- PtNi2 in C2/m, monoclinic, (100)-oriented surface, 15.4 Å thick film: N12 calculated VBM–CBM gap 0.0 eV
- SrNiSnSi in Pm, monoclinic: AM05 calculated VBM–CBM gap 0.0 eV
- MnFeB2 in Amm2, orthorhombic, (010)-oriented surface, 8.7 Å thick film: LDA magnetization M 1.0 μ_B/atom
- BaLa2PdO5 in P4/mbm, tetragonal, In replacing Pd, 1-in-4 replacement: GW (G₀W₀@r2SCAN) calculated E_gap (HOMO-LUMO) 1.393 eV
- ordered In0.5Ga0.5N in R3m, rhombohedral, neutral In antisite on the Ga site, 28-atom supercell: SCAN calculated largest Eg near the Fermi energy 0.452 eV, calculated E_gap (HOMO-LUMO) 0.452 eV [lab value: In0.5Ga0.5N (alloy, wurtzite, P63mc): band gap = 1.75 eV (film, 295 K, optical absorption)]
- Cd7Se2Te5 in R3m, rhombohedral, Hg replacing Cd (site 4 of 7), 1-in-21 replacement: AM05 calculated largest Eg near the Fermi energy 0.264 eV, calculated E_gap (HOMO-LUMO) 0.264 eV [lab value: Cd7Se2Te5 (alloy, F-43m): band gap = 1.39 eV (film, 295 K, band-edge)]
- tetragonal Pt3Al in P4/mbm, tetragonal, Si replacing Pt (site 3 of 3), 1-in-24 replacement: HSE substitutional energy -1.1 eV
- Co2PtCu12Al in C2/m, monoclinic, neutral Al antisite on the Cu site (next to 1 Al, 3 Co and 8 Cu), 32-atom supercell: r²SCAN density of states within about 0.4 eV of the Fermi energy 0.354 states/eV per atom, spin polarization P close to the Fermi level -17.32 %, net spin magnetization integrated over the cell 7.287 μ_B, maximum spin magnetic moment on a single atom 1.897 μ_B
- Ba2CuO3 in Immm, orthorhombic, (100)-oriented surface, 5.6 Å thick film: r2SCAN+rVV10 (remark: doubtful) density of states within about 0.2 eV of the Fermi energy 0.321 states/eV per atom
- MnPd14Cu in P4/mmm, tetragonal, Zn replacing Pd (site 4 of 5), 1-in-28 replacement: GGA-PBEsol (remark: doubtful) net spin magnetization integrated over the cell 9.893 μ_B
- RuCo2Ag in P3m1, trigonal, (11-20)-oriented surface, 7.9 Å thick film: mBEEF density of states within about 0.2 eV of the Fermi energy 0.714 states/eV per atom, spin polarization P close to the Fermi level -17.60 %, maximum spin magnetic moment on a single atom 2.043 μ_B
- Rb2TeCl4I2 in I4/m, tetragonal: LDA calculated VBM–CBM gap 1.4 eV
- Sc4N2Se3 in C2/m, monoclinic: GGA-PBEsol incompressibility 86 GPa
- ordered AgInS0.5Se1.5 in C2, monoclinic, Ge replacing In, 1-in-8 replacement: r²SCAN calculated largest Eg near the Fermi energy 0.271 eV, calculated E_gap (HOMO-LUMO) 0.000 eV
- indium(I) tetraiodoindate(III) (InI2) in Pnna, orthorhombic, (001)-oriented surface, 16.6 Å thick film: r²SCAN calculated VBM–CBM gap 2.2 eV
- NbMo3Se6Te2 in P1, P substituting for Se (site 1 of 6), 1 in 12: LDA (remark: doubtful: the average over energy may be far from the value at the Fermi level itself, and can even change the other way) density of states within about 0.4 eV of the Fermi energy 0.401 states/eV per atom